{"formula": "MnCdTe2", "sg": "No. 8", "case": "+1.5% [100]/[010] shear strain", "xc": "HSEsol", "remark": "doubtful: the step to a band edge, which was taken from another method's bands, may not hold here", "calculated band gap E_g [eV]": 2.11, "measured": "unstrained MnCdTe2 (alloy, F-43m): band gap = 2.1 eV (293 K, optical absorption edge)"}